## wurtzite InSb (P63mc), +1% biaxial strain in the (11-20) plane, other dimensions held
revPBE+D3(BJ) results
remark: without LO-TO splitting
maximum zone-center phonon frequency (no LO-TO splitting): 178 1/cm
experiment: unstrained InSb (zincblende, F-43m): highest zone-centre phonon 179.6 cm⁻¹ (300 K, polarized micro-Raman)

## AlGa2N3 (P-3m1)
GGA-PBE results
remark: without LO-TO splitting
maximum zone-center phonon frequency (no LO-TO splitting): 676 1/cm